According to DFT-PBEsol, the cesium sodium oxide CsNaO [P4/nmm, No. 129] has an electron band mass of 0.32 m_0. According to MACE-MPA-0 (machine-learned potential), the Y-Pd-Ag compound Y3PdAg2 [P4/mmm, No. 123] has a mean atomic volume of 24 Å³/atom. At the DFT-PBEsol level, AlBSb2 [P-4m2, No. 115] shows a mean atomic volume of 23 Å³/atom. According to DFT-PBEsol, IGZO [R3m, No. 160] has a mean atomic volume of 12 Å³/atom. According to DFT-r2SCAN, Cd4HgS4Te [Imm2, No. 44] (under biaxial strain of +2% in the (001) plane) (remark: without LO-TO splitting) has a highest phonon wavenumber at q = 0 (without LO–TO splitting) of 267 cm^-1. According to r2SCAN+SOC, Ta2NbC2Si [I4mm, No. 107] has a density of states N(E) averaged over approximately EF ± 0.2 eV of 0.230 states/eV per atom. According to DFT-r2SCAN, the Fe-Pd-Cu compound FePdCu2 [P4mm, No. 99] has a lattice constant a of 2.676 Å, a lattice constant c of 7.047 Å, a theoretical density of 9.519 g cm⁻³, a mean distance to the closest neighbouring atom of 2.547 Å, a d_min(Fe–first shell) of 2.562 Å and a maximum distance from Fe to its first-shell neighbors of 2.676 Å. According to r2SCAN+D3(BJ)-ATM, MgZn3STe3 [R3m, No. 160] (constrained to the CdZn3STe3 lattice) has an ε(0) of 10. According to PET-OMAD-S+D3(BJ) (machine-learned potential), In2AlP2As [I-4m2, No. 119] (under biaxial strain of -1.6% in the (001) plane) (remark: without LO-TO splitting) has a highest phonon wavenumber at q = 0 (without LO–TO splitting) of 421 cm^-1. According to DFT-r2SCAN, InGa3Sb3As [Pmm2, No. 25] has a lattice constant a of 4.328 Å, a b lattice parameter of 8.701 Å, a lattice constant c of 6.102 Å, a theoretical density of 5.523 g cm⁻³, a mean distance to the closest neighbouring atom of 2.601 Å and a d_min(As–first shell) of 2.500 Å. According to DFT-r2SCAN, the francium calcium chloride Fr2CaCl4 [I4/mmm, No. 139] has a formation energy per atom of -2.5 eV/atom. According to DFT-PBEsol, In2SnGeAs2 [P1, No. 1] has a density of states N(E) averaged over approximately EF ± 0.2 eV of 0.222 states/eV per atom. According to DFT-PBEsol, the zirconium phosphide Zr3P4 [I-43d, No. 220] has a softest optical mode frequency at q = 0 (negative if unstable) of 121.2 cm^-1. According to DFT-PBEsol, CaF2 [Fm-3m] (+1.5% uniaxial strain along [110]) (remark: without LO-TO splitting) has a highest phonon wavenumber at q = 0 (without LO–TO splitting) of 320 cm^-1. Experimentally, unstrained CaF2 (fluorite, Fm-3m) has a highest zone-centre phonon of 320 cm⁻¹ (Raman spectroscopy). At the DFT-PBEsol level, LiFeO3 [R-3] shows a softest optical mode frequency at q = 0 (negative if unstable) of 204.6 cm^-1. According to DFT-HSE06, the Ir-Cu-Ni compound Ir2Cu2Ni [R-3m, No. 166] (constrained to the Ir2Cu2Pd lattice) (remark: without LO-TO splitting) has a highest phonon wavenumber at q = 0 (without LO–TO splitting) of 223 cm^-1.